DFT results

Formula  Space group  Case  Functional  Remark  Result  measured
CsGeSe3  P-1, triclinic  -  PET-MAD-S 1.6+D3(BJ) (machine-learned potential)  -  cell volume per atom 32.6 Å^3/atom  CsGeSe3 (Pna21): volume = 34.02 Å³/atom (293 K, diffraction)
Pd4Pt4Ag  I4/mmm, tetragonal  -  EAM (force field)  -  G_VRH 59.29 GPa; E_Hill 163.9 GPa; elastic stiffness c11 314.8 GPa; elastic stiffness c12 165.3 GPa; elastic stiffness c13 209.7 GPa; elastic stiffness c33 295.7 GPa  -
InGa2Al2Sb5  Cm, monoclinic  -  DFT (PBEsol)  -  B_0 50 GPa  -
Zr6Si2P  P-62m  -  DFT-LDA  -  D(E) averaged from about 0.2 eV below to about 0.2 eV above E_F 0.337 states/eV per atom  -
CuZn2GaTe4  I-42m, tetragonal  with the lattice vectors of CuCd2GaTe4  hybrid DFT (HSE06)  -  computed bandgap energy 1.20 eV  -
Sc3Zr3Ru3CuPt2  Imm2  -  hybrid DFT (HSE06)  -  cell volume per atom 17.2 Å^3/atom  -
zirconium trisulphide  P2_1/m, monoclinic  -  PET-OMat-S+D3(BJ) (machine-learned potential)  without LO-TO splitting  highest phonon wavenumber at q = 0 (without LO–TO splitting) 516 1/cm  highest zone-centre phonon = 529 cm⁻¹ (298 K, Ag mode, Raman)
La2Ni4AsPN2  Amm2, orthorhombic  -  SevenNet-l3i5 (machine-learned potential)  -  B_0 148 GPa  -
CaPtSiGe2  I4mm  +1.2% biaxial strain in the (110) plane  HISS  -  cell volume per atom 19.0 Å^3/atom  -
InGa2PAs2  I-4m2, tetragonal  -  HSEsol  -  computed bandgap energy 1.29 eV  -
Ca2HfS4  I4/mmm, tetragonal  -  PBEsol+SOC  -  computed bandgap energy 0.17 eV  -
MgMnPt2  Pmmm, orthorhombic  at a pressure of 4.5 GPa  DFT (r2SCAN)  -  computed bandgap energy 0.00 eV  -
AgBiW2O8  I-4  -  SCAN  doubtful: it includes the strain energy of another functional's geometry  formation energy per atom -1.83 eV/atom  -
Lu2Si2O7  C2/m  -1.5% biaxial strain in the (100) plane  PBEsol+D3(BJ)  -  cell volume per atom 12.1 Å^3/atom  unstrained Lu2Si2O7 (C2/m): volume = 12.51 Å³/atom (293 K, diffraction)
Mg3Zn3S2Se4  Cm, monoclinic  -  DFT (PBEsol)  -  computed bandgap energy 1.89 eV  -
CuZnIn  F-43m  -  DFT (PBEsol)  -  B_0 83 GPa  -